* Cu2BaGeS4 [No. 152], neutral missing sulfur atom (site 2 of 2), 24 atoms per supercell: DD-RSH-CAM calculated largest eigenvalue gap in the neighborhood of the Fermi level 2.929 eV, calculated gap between the highest occupied and lowest unoccupied levels 2.929 eV [experimental value: undoped Cu2BaGeS4 (P3121): band gap = 2.47 eV (powder)]
* Zn3Mg4O7 [No. 146], zinc-site gallium, substituted fraction x = 1/6: PBEsol calculated largest eigenvalue gap in the neighborhood of the Fermi level 2.209 eV, calculated gap between the highest occupied and lowest unoccupied levels 0.000 eV
* Cd2Zn3SSe4 [R3m], Ga substituting for Cd (next to 3 S and 1 Se), 1 in 8: HSE06 calculated largest eigenvalue gap in the neighborhood of the Fermi level 1.345 eV, calculated gap between the highest occupied and lowest unoccupied levels 0.000 eV
* Al3InP2As2 [No. 115], aluminum-site beryllium (next to 2 As and 2 P), substituted fraction x = 1/12: r2SCAN calculated largest eigenvalue gap in the neighborhood of the Fermi level 1.433 eV, calculated gap between the highest occupied and lowest unoccupied levels 0.000 eV
* CuScSe2 [No. 156], selenium-site antimony (3-fold site), substituted fraction x = 1/18: PBEsol calculated largest eigenvalue gap in the neighborhood of the Fermi level 0.290 eV, calculated gap between the highest occupied and lowest unoccupied levels 0.000 eV
* ZrHf4S9Se [No. 156]: HSE06+D3(BJ) calculated largest eigenvalue gap in the neighborhood of the Fermi level 1.151 eV, calculated gap between the highest occupied and lowest unoccupied levels 1.151 eV
* Nb2Rh2InSb [I-42d], neutral Nb vacancy, 24-atom cell: HSE06 calculated largest eigenvalue gap in the neighborhood of the Fermi level 0.389 eV, calculated gap between the highest occupied and lowest unoccupied levels 0.000 eV
* Bi2Si3O9 [No. 176], bismuth-site vanadium, substituted fraction x = 1/4: PBE0 calculated largest eigenvalue gap in the neighborhood of the Fermi level 2.549 eV, calculated gap between the highest occupied and lowest unoccupied levels 0.000 eV, M_tot per cell 2 Bohr magnetons, maximum local spin moment 1.912 Bohr magnetons
* ZnAg2SiTe4 [No. 82]: DD-r2SCANH calculated largest eigenvalue gap in the neighborhood of the Fermi level 1.682 eV, calculated gap between the highest occupied and lowest unoccupied levels 1.682 eV
* MgPt3O6 [Cmmm]: DD-PBE0 calculated largest eigenvalue gap in the neighborhood of the Fermi level 0.892 eV, calculated gap between the highest occupied and lowest unoccupied levels 0.892 eV
* MgCsH3 [No. 166]: vdW-DF-C09 calculated largest eigenvalue gap in the neighborhood of the Fermi level 2.630 eV, calculated gap between the highest occupied and lowest unoccupied levels 2.630 eV
* ZnBaCO3F2 [No. 176], carbon-site boron, with 16.7% boron: evGW@r2SCAN calculated largest eigenvalue gap in the neighborhood of the Fermi level 5.080 eV, calculated gap between the highest occupied and lowest unoccupied levels 3.659 eV